DFT (LDA) predicts that a sheet of orthorhombic GeS (space group Pnma, #62) (2L) has an ionization potential of 4.83 eV. As measured, GeS (orthorhombic (GeS-type, Pnma)) has an ionisation energy of 5.7 eV (photoemission). PBE+D3(BJ) gives a sheet of α-MgCl2 (space group R-3m, #166) (2L) an ionization potential of 8.21 eV. r²SCAN+rVV10 gives a sheet of monoclinic ordered MoSe0.5S1.5 (space group Cm, #8) (1 monolayer) (remark: doubtful) an ionization potential of 5.75 eV. DFT (PBE) gives the (010) surface of MgSiSb2 (space group Pna21) (4.5 Å film) an ionization potential of 5.05 eV. revPBE+D3 predicts that a (11-20) slab of rhombohedral ordered Cd0.5Zn0.5Se0.5Te0.5 (space group R3m, #160) (10.9 Å thick film) has an ionization potential of 5.31 eV. DFT (PBEsol) gives the (110) surface of Ge (space group Ia-3) (7.4 Å film, hydrogen-capped) an ionization potential of 4.45 eV. DFT (PBEsol) gives a (11-20) slab of wurtzite MgSe (8.4 Å thick film) an ionization potential of 6.36 eV. PBE+D4 gives a (11-20) slab of trigonal ordered Hg0.5Cd0.5Se (space group P3m1, #156) (6.6 Å thick film) an ionization potential of 5.65 eV. DFT (PBEsol) gives a (100) slab of tetragonal LiZnPS4 (space group I-4, #82) (14.3 Å thick film) an ionization potential of 6.26 eV. DFT (PBE) gives a (001) slab of tetragonal PbWO4 (6.0 Å thick film) an ionization potential of 5.91 eV. DFT (PBEsol) predicts that a (10-10) slab of trigonal Ca2NH (space group P-3m1, #164) (9.0 Å thick film) has an ionization potential of 2.50 eV. PW91 gives the (10-10) surface of w-BN (space group P63mc) (11.0 Å film) an ionization potential of 6.50 eV. DFT (LDA) gives a sheet of rhombohedral InSbSe3 (space group R3m, #160) (2L) (remark: doubtful) an ionization potential of 5.89 eV. hybrid DFT (HSE06) gives a sheet of ordered ZrSTe0.5Se0.5 an ionization potential of 5.75 eV. r²SCAN+rVV10 predicts that a sheet of monoclinic SnPtS4 (space group P2/m, #10) (3L) has an ionization potential of 6.24 eV. vdW-DF-cx gives a (001) slab of tetragonal rutile SnO2 (8.0 Å thick film) an ionization potential of 6.26 eV. In the lab, SnO2 (P42/mnm) shows an ionisation energy of 7.9 eV. PBE+D3(BJ) predicts that a sheet of 3R-WS2 (space group R3m, #160) (5L) (remark: doubtful) has an ionization potential of 5.14 eV. In the lab, WS2 (R3m) shows an ionisation energy of 5.74 eV (film, 1 layer). r²SCAN+D3(BJ) predicts that a sheet of rhombohedral InTe (space group R3m, #160) (1 monolayer) has an ionization potential of 5.72 eV. DFT (PBE) predicts that a neutral Hf vacancy (V_Hf) in a sheet of HfZrPtS6 (supercell of 36 atoms) has an ionization potential of 6.52 eV. DFT (PBEsol) predicts that a (100) slab of orthorhombic perovskite SrHfO3 (space group Pnma, #62) (8.7 Å thick film) has an ionization potential of 5.88 eV. PBE+D3(BJ) predicts that a sheet of alpha-SnO (space group P4/nmm) (2 layers) has an ionization potential of 4.52 eV. Measurements on SnO (P4/nmm) find an ionisation energy of 4.65 eV (film, p-type, measured in air, photoelectron spectroscopy in air). PW91 predicts that a sheet of 3R-MoSe2 (2L) (remark: doubtful) has an ionization potential of 5.03 eV. HSE06@PBE predicts that a sheet of Si2Ge2H (with Cl for the outermost H) has an ionization potential of 6.23 eV. DFT (r2SCAN) predicts that a sheet of ordered GeS0.5Se0.5 has an ionization potential of 4.47 eV. PBE+U predicts that a (100) slab of tetragonal ordered SrZr0.5Ti0.5O3 (space group I4/m, #87) (11.2 Å thick film) has an ionization potential of 5.90 eV. DFT (PBEsol) predicts that a (0001) slab of rhombohedral GaAlO3 (space group R-3, #148) (4.4 Å thick film) has an ionization potential of 5.94 eV. PBEsol+D3 gives a sheet of rhombohedral SnHgSeTe (space group R3m, #160) (1 monolayer) (remark: doubtful) an ionization potential of 4.77 eV. hybrid DFT (HSE06) predicts that a sheet of Sn3S2Se4 (remark: doubtful) has an ionization potential of 6.75 eV. DFT (PBEsol) predicts that the (010) surface of CaC2-II (space group C2/c) (4.1 Å film) has an ionization potential of 5.86 eV. PBEsol+D3(BJ) predicts that a (100) film of SiO2 (about 8 Å thick) has an ionization potential of 8.65 eV. HSE06@PBE predicts that a sheet of rhombohedral WO2 (space group R3m, #160) (2L) has an ionization potential of 6.61 eV. DFT (PBE) predicts that a (11-20) slab of hexagonal BaCuP (space group P63/mmc, #194) (6.3 Å thick film) has an ionization potential of 3.19 eV.